DFT results

* MoV$_2$TiSi$_8$ (Pmm2): PBEsol density of electronic states g(E) within roughly 0.4 eV on either side of the Fermi level 0.516 states/eV per atom
* Nb$_2$CN (P$\bar{3}$m1), neutral C-on-N antisite defect, calculated in a cell of 36 atoms: PBEsol density of electronic states g(E) within roughly 0.4 eV on either side of the Fermi level 0.411 states/eV per atom
* beta-tin Si (I4$_1$/amd), substitutional In, substitution level 1/48: GFN1-xTB (tight binding) density of electronic states g(E) within roughly 0.4 eV on either side of the Fermi level 0.498 states/eV per atom
* WTa$_3$N$_4$ (P$\bar{6}$m2): PBEsol density of electronic states g(E) within roughly 0.4 eV on either side of the Fermi level 0.275 states/eV per atom
* 1T-TiS2 (P-3m1), under +3% of biaxial strain in the (0001) plane: LDA density of electronic states g(E) within roughly 0.4 eV on either side of the Fermi level 0.238 states/eV per atom
* PdPtSi (I$\bar{4}$m2): PBE density of electronic states g(E) within roughly 0.4 eV on either side of the Fermi level 0.418 states/eV per atom
* NbTi7Si8 (Pmmm), Zr substituting for Ti (site 2 of 5), 1 in 14: PBE density of electronic states g(E) within roughly 0.4 eV on either side of the Fermi level 0.628 states/eV per atom
* CrTaSe4 (P-6m2), Zr substituting for Ta, 1 in 4: PBE (remark: doubtful) density of electronic states g(E) within roughly 0.4 eV on either side of the Fermi level 0.461 states/eV per atom
* In$_4$CuAg (I422): PBEsol density of electronic states g(E) within roughly 0.4 eV on either side of the Fermi level 0.345 states/eV per atom
* ordered Ta$_{0.5}$Nb$_{0.5}$C (R$\bar{3}$m), N at the C position, substitution level 1/14: revPBE density of electronic states g(E) within roughly 0.4 eV on either side of the Fermi level 0.331 states/eV per atom
* Sn$_6$CuAuAg$_4$ (R$\bar{3}$): RPBE density of electronic states g(E) within roughly 0.4 eV on either side of the Fermi level 0.370 states/eV per atom
* NbTi$_3$C$_2$ (Imm2): rSCAN density of electronic states g(E) within roughly 0.4 eV on either side of the Fermi level 0.564 states/eV per atom
* BaGe5 (Imma): PBEsol density of electronic states g(E) within roughly 0.4 eV on either side of the Fermi level 0.283 states/eV per atom
* Pt$_2$Si (P31m), neutral Si-on-Pt antisite defect (4-fold site), calculated in a cell of 27 atoms: PBEsol density of electronic states g(E) within roughly 0.4 eV on either side of the Fermi level 0.258 states/eV per atom
* Co (Fm-3m): PBE density of electronic states g(E) within roughly 0.4 eV on either side of the Fermi level 1.146 states/eV per atom, spin polarization near the Fermi level -59.32 %, maximum spin magnetic moment on a single atom 1.628 μB; vs expt.: Co (cubic close-packed (fcc), nanocrystalline, Fm-3m): ordered moment = 1.8 μB (film, 21.6 nm, for Co, 300 K, SQUID magnetometry)
* Ge (Ia$\bar{3}$), substitutional Sb, Sb doping level: 6.25%: GFN1-xTB (tight binding) density of electronic states g(E) within roughly 0.4 eV on either side of the Fermi level 0.310 states/eV per atom
* ZrB$_2$ (Cmmm): rev-vdW-DF2 density of electronic states g(E) within roughly 0.4 eV on either side of the Fermi level 0.096 states/eV per atom
* CdSiCTe (R3m): r2SCAN density of electronic states g(E) within roughly 0.4 eV on either side of the Fermi level 0.155 states/eV per atom
* B2 HgLi, neutral H in an interstitial position, calculated in a cell of 32 atoms: SCAN density of electronic states g(E) within roughly 0.4 eV on either side of the Fermi level 0.287 states/eV per atom
* Ir2PtNiSi4 (Pm): r2SCAN density of electronic states g(E) within roughly 0.4 eV on either side of the Fermi level 0.206 states/eV per atom
* Hf$_2$S$_2$SeTe (P3m1), I at the Te position, substitution level 1/4: rVV10 density of electronic states g(E) within roughly 0.4 eV on either side of the Fermi level 0.320 states/eV per atom
* V$_2$N$_3$ (P$\bar{3}$m1), Ni at the vanadium position, substitution level 1/14: r2SCAN density of electronic states g(E) within roughly 0.4 eV on either side of the Fermi level 0.435 states/eV per atom
* A15 Zr3Sn (Pm-3n): r2SCAN density of electronic states g(E) within roughly 0.4 eV on either side of the Fermi level 1.214 states/eV per atom
* Sn$_3$Ge$_4$C$_3$ (Cm): PBEsol density of electronic states g(E) within roughly 0.4 eV on either side of the Fermi level 0.194 states/eV per atom